Calculated properties

| crystal | symmetry | system | functional | remark | result | expt. |
|---|---|---|---|---|---|---|
| CuAl$_2$ | Fm-3m | keeping the PtAl$_2$ lattice | PBE | - | mean NN distance 2.574 Å; mean bond length between the Cu site and its 8 nearest neighbours 2.574 Å | - |
| SrAl$_2$ZrO$_6$ | R32 | - | LAK | - | calculated direct gap E$_g$,dir 4.123 eV | - |
| zinc-blende GaAs | F-43m | -2% uniaxial strain along [001] | MACE-MPA-0 (machine-learned potential) | without LO-TO splitting | highest phonon wavenumber at q = 0 (without LO–TO splitting) 250 1/cm | unstrained GaAs (F-43m): highest zone-centre phonon = 269 cm⁻¹ (far-infrared ellipsometry) |
| β-tin Ge | I41/amd | - | PET-OMAD-S (machine-learned potential) | - | compression modulus 77 GPa | Ge (Fd-3m): bulk modulus = 75.8 GPa |
| ZrTi$_3$MoN$_5$ | R3m | under biaxial strain of -2.4% in the (0001) plane | PBEsol | - | cell parameter a 2.950 Å; unit-cell edge length c 38.32 Å; density 6.913 g/cm³; mean NN distance 2.107 Å; minimum distance from Zr to its nearest neighbors 2.215 Å; longest Zr–neighbour distance in the first coordination sphere 2.240 Å | - |
| K$_4$TiSe$_4$ | P-43m | - | LDA | - | compression modulus 22 GPa | - |
| CaRuO2S | P4/mmm | - | PBE | - | atomic volume 15 A^3/atom | - |
| Ni$_2$AuAg | Pmm2 | -2% uniaxial deformation along [100] | MACE-MPA-0 (machine-learned potential) | - | atomic volume 15 A^3/atom | - |
| Ti$_2$C | Fd-3m | under biaxial strain of +3% in the (001) plane | PET-OMat-S (machine-learned potential) | - | strain energy 9.228 meV/atom; mean in-plane stress σ$_∥$ (positive = tensile) 3.683 GPa | - |
| BiSbSTe$_2$ | R3m | under biaxial strain of -2% in the (0001) plane | PET-MAD-S 1.6+D3(BJ) (machine-learned potential) | - | atomic volume 30 A^3/atom | - |
| ordered ScIn$_{0.5}$Al$_{0.5}$O$_3$ | R3 | - | r²SCANh | - | calculated direct gap E$_g$,dir 5.299 eV | - |
| Cr2OTeI2 | Pmm2 | - | rev-vdW-DF2 | - | density 5.488 g/cm³; mean NN distance 2.460 Å; cell parameter a 3.490 Å; lattice constant b 5.282 Å; unit-cell edge length c 8.230 Å; mean bond length between the I site and its 2 nearest neighbours 2.762 Å | - |